Computed values

Q: What does r2SCAN+rVV10 give for Mg2P2Se6 in C2/m?
A: The shear elastic modulus is 17 GPa and the Young's modulus is 43 GPa.

Q: What does r²SCAN give for Sr5Bi3O in Pnma?
A: The shear elastic modulus is 16 GPa and the Young's modulus is 42 GPa.

Q: What does r2SCAN+rVV10 give for Ba4Ga4SnSe12 in P-42_1c?
A: The shear elastic modulus is 17 GPa and the Young's modulus is 45 GPa.

Task: estimate the r²SCAN result for CaHoCd4 in Immm.
Answer: shear elastic modulus 30 GPa and Young's modulus 76 GPa

Q: What does r²SCAN give for Nb2Ir6B in Fm-3m?
A: The shear elastic modulus is 123 GPa and the Young's modulus is 328 GPa.

Task: estimate the r2SCAN+rVV10 result for MgCdS2 in Pmc2_1.
Answer: shear elastic modulus 18 GPa and Young's modulus 49 GPa

Q: What does r²SCAN give for K4CrO4 in P-1?
A: The shear elastic modulus is 14 GPa and the Young's modulus is 37 GPa.

Q: What does r2SCAN+U give for Ba2MnO4 in I4/mmm?
A: The shear elastic modulus is 57 GPa and the Young's modulus is 145 GPa.

Q: What does r²SCAN give for Y5Si6 in Cmmm?
A: The shear elastic modulus is 67 GPa and the Young's modulus is 163 GPa.

In the lab, LaPO4 (P21/c) shows a shear modulus of 58 GPa (polycrystal) and a Young's modulus of 133 GPa (polycrystal).
Q: What does r²SCAN give for LaPO4 in P21/c?
A: The shear elastic modulus is 54 GPa and the Young's modulus is 139 GPa.

Task: estimate the r²SCAN result for Cs2SrI4 in I4/mmm.
Answer: shear elastic modulus 5 GPa and Young's modulus 12 GPa

Task: estimate the r2SCAN+rVV10 result for Li6CdCl8 in Fm-3m.
Answer: shear elastic modulus 21 GPa and Young's modulus 51 GPa

Task: estimate the GGA-PBEsol result for Zr27VTe26 in P-6m2.
Answer: shear elastic modulus 58 GPa and Young's modulus 146 GPa

Q: What does r²SCAN give for YZr3N4 in C2/m?
A: The shear elastic modulus is 159 GPa and the Young's modulus is 389 GPa.

Q: What does r2SCAN+U+rVV10 give for Mn3Ga2O8 in C2/m?
A: The shear elastic modulus is 66 GPa and the Young's modulus is 168 GPa.

Q: What does GGA-PBEsol give for Ti2CdC MAX phase?
A: The shear elastic modulus is 65 GPa and the Young's modulus is 166 GPa.

Task: estimate the r²SCAN result for Ta18AlGe11 in C2.
Answer: shear elastic modulus 100 GPa and Young's modulus 257 GPa

Task: estimate the r²SCAN result for yttrium oxycarbonate in Cmcm.
Answer: shear elastic modulus 57 GPa and Young's modulus 151 GPa

Q: What does r2SCAN+D4 give for HoSbTe3 in R3m?
A: The shear elastic modulus is 19 GPa and the Young's modulus is 48 GPa.

Experimentally, La2Zr2O7 (Fd-3m) has a shear modulus of 94.2 GPa (pyrochlore, ceramic, 298 K, fully dense value, ultrasonic pulse-echo) and a Young's modulus of 238.8 GPa (pyrochlore, ceramic, 298 K, fully dense value, ultrasonic pulse-echo).
Task: estimate the r²SCAN result for lanthanum zirconate in Fd-3m.
Answer: shear elastic modulus 89 GPa and Young's modulus 228 GPa

Task: estimate the r2SCAN+U result for Ni2GaO2(BO3) ludwigite.
Answer: shear elastic modulus 86 GPa and Young's modulus 224 GPa

Task: estimate the r²SCAN result for La2IrCu3 in Pmmn.
Answer: shear elastic modulus 18 GPa and Young's modulus 50 GPa

Task: estimate the r2SCAN+rVV10 result for Re2Al in I4/mmm.
Answer: shear elastic modulus 157 GPa and Young's modulus 398 GPa

Q: What does r²SCAN give for ZrAl3-type Pd3In in I4/mmm?
A: The shear elastic modulus is 54 GPa and the Young's modulus is 145 GPa.

Task: estimate the r²SCAN result for W6Mo in R-3.
Answer: shear elastic modulus 157 GPa and Young's modulus 403 GPa

Q: What does GGA-PBEsol give for CeMgSn in Pnma?
A: The shear elastic modulus is 27 GPa and the Young's modulus is 70 GPa.

Q: What does r2SCAN+U give for Al2CrF9 in P-3m1?
A: The shear elastic modulus is 73 GPa and the Young's modulus is 185 GPa.

Task: estimate the r²SCAN result for Sc4BSe3 in R-3m.
Answer: shear elastic modulus 47 GPa and Young's modulus 117 GPa

Task: estimate the r²SCAN result for Ta3W in Immm.
Answer: shear elastic modulus 81 GPa and Young's modulus 217 GPa

Q: What does LDA give for ZrIrSi in Pnma?
A: The shear elastic modulus is 122 GPa and the Young's modulus is 310 GPa.

Q: What does r2SCAN+rVV10 give for fluorite-type uranium dinitride?
A: The shear elastic modulus is 107 GPa and the Young's modulus is 284 GPa.

Task: estimate the r2SCAN+rVV10 result for Cs2Si2Se5 in C2/c.
Answer: shear elastic modulus 6 GPa and Young's modulus 16 GPa